{"formula": "D022 TiAl3", "xc": "vdW-DF-cx", "formation energy [eV atom⁻¹]": -0.4, "lab value": "formation enthalpy -34 kcal/mol, or -0.369 eV/atom"}
{"formula": "Ba2YInSe5", "sg": "Cmc21", "xc": "revPBE", "length of lattice vector a [Å]": 4.336, "lattice constant b [Å]": 19.445, "length of lattice vector c [Å]": 13.639, "lab value": "a = 4.252, b = 18.74, c = 13.271 Å (153 K, diffraction, on the paper's own axes)"}
{"formula": "LiInS2", "sg": "Pna21", "xc": "revPBE", "length of lattice vector a [Å]": 7.063, "lattice constant b [Å]": 8.266, "length of lattice vector c [Å]": 6.655, "lab value": "a = 6.887, b = 8.05, c = 6.474 Å (diffraction, on the paper's own axes)"}
{"formula": "C15 HfV2", "xc": "rev-vdW-DF2", "mean atomic volume [Å³/atom]": 16, "lab value": "volume 16.97 Å³/atom (diffraction)"}
{"formula": "CrAs", "sg": "#62", "xc": "HSE06+D3", "formation energy [eV atom⁻¹]": -0.4}
{"formula": "Rb3Ta2AsS11", "sg": "Cc", "xc": "r²SCAN", "mean atomic volume [Å³/atom]": 27, "lab value": "volume 25.67 Å³/atom (100 K, diffraction)"}
{"formula": "Rh2VSn", "sg": "#139", "xc": "HSEsol", "formation energy [eV atom⁻¹]": -0.8}
{"formula": "rutile-type FeF2", "xc": "PBE+D3", "remark": "D3 may have made this false; in its own antiferromagnetic order", "net magnetization [μ_B/atom]": 0.0, "lab value": "FeF2 (amorphous): saturation moment per atom 1.3 μB (film, approximate; saturated at high field, below 21 K, magnetization)"}